Calculated properties

crystal, symmetry, system, method, remark, result, expt.
SiC, P3m1, +3% biaxial strain in the (11-20) plane, r²SCAN+D3(BJ)-ATM, -, E(ε) − E(0) 32.38 meV/atom; average of the two in-plane principal stresses (tension taken as positive) 16.06 GPa, -
tetragonal Cu2HgI4, -, -1.5% uniaxial strain along [001], HSE06, -, average lateral strain 0.520 %, -
In2Al2AsP3, P3m1, -, PBEsol, -, volume 23.4 Å³/atom, -
tetragonal VPd2Zn, P4/mmm, -, PBEsol, -, average DOS within approximately ±0.2 eV of the Fermi level 0.594 states/eV per atom; average electron speed at the Fermi level 4.212 10⁵ m/s; VRH shear modulus G 86.64 GPa; E_Hill 225.8 GPa; second-order elastic constant C11 347.9 GPa; second-order elastic constant C12 81.05 GPa, -
trigonal BaMg2AsBi, P3m1, -, r2SCAN, -, E_f -0.94 eV/atom, -
orthorhombic Ag2PS3, Imm2, -, optB88-vdW, -, average DOS within approximately ±0.2 eV of the Fermi level 0.181 states/eV per atom, -
SrPt3In2, P6/mmm, -, HISS, -, volume 20.8 Å³/atom, -
NiGaAs, F-43m, -, r²SCAN+rVV10, -, E_f -0.29 eV/atom, -
orthorhombic Nb3C, Immm, -, HSE06, doubtful: it includes the strain energy of another functional's geometry, E_f -0.34 eV/atom, -
Fe4ZrSi3, P4/mmm, -, PBEsol, without LO-TO splitting, highest phonon wavenumber at q = 0 (without LO–TO splitting) 441 cm^-1, -
hexagonal NaBeAs, P63/mmc, -, PBEsol, -, wavenumber of the lowest-lying optical phonon at the Brillouin zone centre (negative if imaginary) 67.01 cm^-1, -
half-Heusler HfIrBi, -, -, r2SCAN, -, ρ 14.57 g/cm³; avg. NN distance rNN 2.779 Å; lattice parameter along the a axis 6.418 Å; average distance from the Ir site to its 8 nearest neighbors 2.779 Å, -
trigonal Ni2Ga2Sn, P-3m1, -, PBEsol, -, electron-phonon resistivity at 300 K 13.3 μΩ·cm, -
cubic LiHfIrSi, F-43m, -, PBEsol, -, volume 14.4 Å³/atom, -
Ta2GeSi3, P4mm, -, PBEsol, -, electron-phonon resistivity at 300 K 10.4 μΩ·cm, "TaGe0.5Si1.5 (alloy, P6222): resistivity = 73 μΩ cm (298 K)"
SrHfO3, Cmcm, +1% biaxial strain in the (001) plane, HSE06, -, calculated Eg (direct) 5.676 eV, "SrHfO3 (Pnma): band gap = 6.1 eV (film, spectroscopic ellipsometry)"
tetragonal CaCuPtSi2, I-4m2, -, HSE12, -, calculated bandgap 0.00 eV, -
orthorhombic TiMo3, Immm, -, PBEsol, -, wavenumber of the lowest-lying optical phonon at the Brillouin zone centre (negative if imaginary) 190.1 cm^-1, -
rhombohedral Al5P3BiSb, R3m, +1.8% shear strain between [1-100] and [0001], PET-MAD-S 1.6 (machine-learned potential), -, E(ε) − E(0) 0.680 meV/atom; shear component of the stress tensor 0.535 GPa, -
trigonal Ti2PtS2Se4, P3m1, -, rVV10, -, ρ 5.742 g/cm³; avg. NN distance rNN 2.523 Å; lattice parameter along the a axis 3.608 Å; lattice parameter c 17.21 Å; average distance from the Ti site to its 6 nearest neighbors 2.564 Å, -
tetragonal Sc3ZnAl2, P4/mmm, -3% biaxial strain in the (110) plane, HSE06, -, wavenumber of the lowest-lying optical phonon at the Brillouin zone centre (negative if imaginary) 130.1 cm^-1, -
tetragonal YTi2AlC, P4/mmm, -, LDA, doubtful: the cell and its end members may not have kept one structure, mixing enthalpy with respect to Pm-3m Y3AlC and Pm-3m Ti3AlC 142.5 meV/atom, -
monoclinic ordered Sn0.5Si0.5HfO4, C2/m, -, PET-OMat-S (machine-learned potential), -, "wavenumber of the lowest-lying optical phonon at the Brillouin zone centre (negative if imaginary) 68.27 cm^-1; κl,avg (300 K) 8.137 W/(m·K); mean κ_lat of the monoisotopic crystal at T = 300 K 8.196 W/(m·K)", -
rhombohedral PbBi2HfO6, R3, -, LDA, -, calculated Eg (direct) 2.255 eV, -